Simulation summary

formula, space group, system, method, remark, result, lab value
ZrVI6, No. 162, -, PBEsol+DMFT, not the ground state, highest long-lived on-site d-electron moment in the paramagnetic (PM) phase 3.003 μB; maximum short-time (τ = 0) d-shell moment 3.146 μB, -
AuCu2, No. 139, "silver-on-gold substitution, 20% Ag", GGA-PBEsol, -, density of states within about 0.4 eV of the Fermi energy 0.288 states/eV per atom, -
4H-SiC, No. 186, "silver-on-silicon substitution (site 1 of 2), 6.25% Ag", PBEsol+D3(BJ), doubtful, calculated maximum gap around the Fermi energy 0.782 eV, "undoped SiC (4H, P63mc): band gap = 3.2 eV (scanning tunnelling spectroscopy)"
La2Pd2Pb, P4/mbm, "Au substituting for Pd, 1 in 12", r²SCAN, -, density of states within about 0.4 eV of the Fermi energy 0.554 states/eV per atom, -
Sr2YS3(11-20) surface, No. 164, 8.1 Å film, GGA-PBEsol, -, calculated E_g 0.00 eV, -
Mo3VS3Se5, P3m1, "Al substituting for Mo (site 1 of 3), 1 in 9", r²SCAN+rVV10, -, density of states within about 0.4 eV of the Fermi energy 0.266 states/eV per atom; spin polarization ratio near the Fermi energy -10.30 %; net spin magnetisation per cell 5.559 μB; largest single-site spin moment (m_max) 1.077 μB, -
Cs6Li6Fe6AsS11, P1, -, r²SCAN+rVV10, -, largest single-site spin moment (m_max) 3.395 μB, -
ScInF4, No. 2, "titanium-on-scandium substitution, 1 in 6", GAM, -, calculated highest occupied to lowest unoccupied eigenvalue gap 0.432 eV, -
TaCu3Zn2, No. 123, "tin-on-tantalum substitution, 1 in 4", vdW-DF3-opt2, -, density of states within about 0.4 eV of the Fermi energy 0.367 states/eV per atom, -
LaScPd6, No. 123, "neutral lanthanum vacancy, 32-atom cell", r²SCAN-L, -, density of states within about 0.4 eV of the Fermi energy 0.637 states/eV per atom, -
LaPdGe2Si(100) surface, No. 107, 4.4 Å film, rev-vdW-DF2, doubtful: it includes the strain energy of another functional's geometry, γ_surf 1.03 J/m2, -
HfS3, No. 11, "bismuth-on-sulfur substitution (site 3 of 3), 1 in 24", r²SCAN+D3(BJ), -, net spin magnetisation per cell 1 μB; largest single-site spin moment (m_max) 0.287 μB, -
MgZr2Pt, -, "(110)-oriented film, about 12 Å thick, with In for the outermost Mg", r²SCAN, -, work function Φ 3.99 eV, -
VPd3Te8, C2/m, "P substituting for Te (site 1 of 3), 1 in 24", HISS, not the ground state, net spin magnetisation per cell 7.481 μB; largest single-site spin moment (m_max) 2.568 μB, -
Nb3TeCl7, No. 164, "nanosheet, 2 layers", r²SCAN+D3(BJ), -, mean nearest-neighbour distance 2.501 angstrom; vertical distance between the top and bottom atoms 9.745 angstrom; average layer spacing d_avg 6.613 angstrom, -
HfZr2S3Se3, No. 146, "nanosheet, 2 layers", HSE06+D3, -, CBM effective mass 0.43 m₀, -
Mg2Cd2S3Se, No. 65, "neutral sulfur vacancy (next to 4 Cd and 2 Mg), 32-atom cell, from the pure elements", LDA, doubtful: it includes the strain energy of another functional's geometry, defect formation enthalpy ΔH_f 2.65 eV, -
MoCu5(110) surface, No. 123, 3.6 Å film, r²SCAN, -, mean nearest-neighbour distance 2.439 angstrom; film thickness (nucleus to nucleus) 1.737 angstrom; shortest nearest-neighbor distance 2.403 angstrom, -
NbW3Mo2, Imma, -, r²SCAN, -, average volume per atom 16.1 Å³ per atom, -
Rb2PdSe2, No. 71, -, HSE, -, calculated E_g 1.82 eV, -
Hf3S2SeTe3, No. 146, "nanosheet, 2 layers", rVV10, -, density of states within about 0.2 eV of the Fermi energy 0.222 states/eV per atom, -
1T-TiS2, No. 164, "germanium-on-titanium substitution, 1 in 9", r²SCAN+D3(BJ)-ATM+SOC, -, substitution energy 4.26 eV, -
Zr4NiGa(100) surface, No. 97, 6.7 Å film, LDA, -, density of states within about 0.2 eV of the Fermi energy 1.054 states/eV per atom, -
Sr2CuGe2, -, "(010) film, about 9 Å thick (on the ordered crystal's own axes), with La for the outermost Sr", HSEsol, -, calculated E_g 0.00 eV, -